Formula  Symmetry  Case  measured  Functional  Result
CuAl2-type iron distannide  -  AFM, alternating (001) planes  FeSn2 (I4/mcm): volume = 18.97 Å³/atom (diffraction)  GGA-PBEsol  atomic volume 17.8 A^3/atom
BaSrSb  Imm2  lattice fixed to that of BaSrBi  -  DFT-LDA  calculated electronic band gap 0.00 eV